compound & symmetry & case & observed & theory & remark & result \\
\hline
half-Heusler VCoSn & F-43m & - & - & PET-OMat-S (machine-learned potential) & doubtful & Tr(κ$_{L}$)/3 at 300 K 11.55 W m-1 K-1; direction-averaged lattice contribution to the thermal conductivity at 300 K with every element isotopically pure 11.75 W m-1 K-1 \\
C1 Ge2 Si1 & P$\bar{4}$m2 & - & - & PBEsol & - & single-crystal elastic constant C33 205.5 GPa; single-crystal elastic constant C44 95.10 GPa; Poisson's ratio from the Hill-averaged bulk and shear moduli 0.222; Vickers hardness H$_{V}$ from an empirical formula 11.42 GPa; longitudinal sound velocity v$_{l}$ (polycrystalline) 6.692 km/s; polycrystalline transverse sound velocity 4.001 km/s \\
Ga1 N2 Y1 & P$\bar{4}$m2 & - & - & PET-MAD-S 1.6 (machine-learned potential) & - & lowest zone-center optical phonon frequency (negative if imaginary) 177.5 cm^-1 \\
platinum monobismuthide & P6$_{3}$/mmc & on the lattice of PtSn & - & LDA & - & density of electronic states g(E) within roughly 0.2 eV on either side of the Fermi level 0.421 states/eV per atom \\
S1 Te1 Zn2 & P3m1 & -1% biaxial strain in the (0001) plane & - & PBEsol & - & a-axis lattice constant 3.995 Å; lattice constant c 6.684 Å; ρ 5.219 g/cc; mean nearest-neighbour distance 2.390 Å; shortest center-to-vertex distance in the Te coordination polyhedron 2.552 Å; largest Te–ligand distance in the first coordination shell 2.628 Å \\
As1 B1 Mo2 & P$\bar{6}$m2 & - & - & PBEsol & - & lowest zone-center optical phonon frequency (negative if imaginary) 204.2 cm^-1; phonon-limited basal-plane resistivity at 300 K 23.81 micro-ohm cm; c-axis resistivity due to electron-phonon scattering at 300 K 17.14 micro-ohm cm; electron-phonon mass enhancement parameter λ 0.344; electron mean free path at 300 K 7.454 nm \\
Mo1 W7 & Pm$\bar{3}$ & - & - & PBE & doubtful & density of electronic states g(E) within roughly 0.2 eV on either side of the Fermi level 0.324 states/eV per atom \\
yttrium nickel borocarbide & I4/mmm & -2% biaxial strain in the (001) plane & - & PBEsol & - & volume per atom 10.3 Å³/atom \\
gallium monoarsenide & - & -4.5% biaxial strain in the (111) plane & unstrained GaAs (F-43m): bulk modulus = 75.5 GPa (300 K, adiabatic) & PBEsol & - & bulk elastic modulus 94 GPa \\
Na1 Nb1 Se2 & P6$_{3}$/mmc & - & volume = 20.10 Å³/atom (diffraction) & PBEsol & - & volume per atom 20.0 Å³/atom \\
fcc scandium(II) hydride & - & - & - & LDA & doubtful & isotropic shear modulus μ (Hill approximation) 70.89 GPa; aggregate Young's modulus Y (VRH) 174.8 GPa; single-crystal elastic constant C11 180.2 GPa; single-crystal elastic constant C12 73.55 GPa; Poisson's ratio from the Hill-averaged bulk and shear moduli 0.233; longitudinal sound velocity v$_{l}$ (polycrystalline) 8.191 km/s \\
antiperovskite Ca$_{3}$NSb & - & -0.8% uniaxial strain along [001] & - & HSE06 & - & computed band gap 1.06 eV \\
indium monoiodide & Cmcm & at 2 GPa & - & PET-OMAD-S (machine-learned potential) & - & bulk elastic modulus 31 GPa \\
platinum & - & at 5 GPa & Pt (Fm-3m) at ambient pressure: volume = 15.09 Å³/atom (diffraction) & GFN1-xTB (tight binding) & - & volume per atom 16.9 Å³/atom \\
rocksalt indium monoantimonide & - & - & InSb (F-43m): volume = 33.98 Å³/atom (diffraction) & r2SCAN+rVV10 & - & volume per atom 27.8 Å³/atom \\
C2 Hf1 Si1 & P3m1 & +0.8% biaxial strain in the (0001) plane & - & PBEsol & - & a-axis lattice constant 3.392 Å; lattice constant c 5.271 Å; ρ 7.292 g/cc; mean nearest-neighbour distance 1.948 Å; shortest center-to-vertex distance in the C coordination polyhedron 1.847 Å; largest C–ligand distance in the first coordination shell 2.233 Å \\
Cu3Au-type TiZn$_{3}$ & - & - & a = 3.958 Å (L1_2 (AuCu3 type)) & PBEsol & - & a-axis lattice constant 3.856 Å; ρ 7.064 g/cc; mean nearest-neighbour distance 2.727 Å \\
B1 Ga1 P2 & R3m & - & - & PBEsol & - & directional harmonic mean hole mass ⟨1/m$_{h}$*⟩⁻¹ 0.260 m0; isotropic shear modulus μ (Hill approximation) 80.71 GPa; aggregate Young's modulus Y (VRH) 195.0 GPa; single-crystal elastic constant C11 212.3 GPa; single-crystal elastic constant C12 51.40 GPa \\
rocksalt cadmium monoxide & - & -0.75% biaxial strain in the (111) plane & - & LDA & doubtful & density of electronic states g(E) within roughly 0.2 eV on either side of the Fermi level 0.044 states/eV per atom \\
NaPF6 & Fm-3m & +1.5% biaxial strain in the (001) plane & - & vdW-DF-C09 & - & computed min. direct gap 6.973 eV \\
C1 Hf1 Zr2 & P6$_{3}$/mmc & - & - & WC & doubtful: it includes the strain energy of another functional's geometry & E$_{f}$ -0.50 eV atom⁻¹ \\
H2 Li1 Na1 & P4/mmm & - & - & PBE & - & LiH–NaH mixing energy (Fm$\bar{3}$m endmembers as reference) 67.19 meV per atom \\
ZrTi2TaN4 & P4mm & - & - & r2SCAN & - & volume per atom 10.5 Å³/atom \\
wurtzite boron monophosphide & - & at 8 GPa & - & GFN1-xTB (tight binding) & - & directional harmonic mean hole mass ⟨1/m$_{h}$*⟩⁻¹ 0.304 m0 \\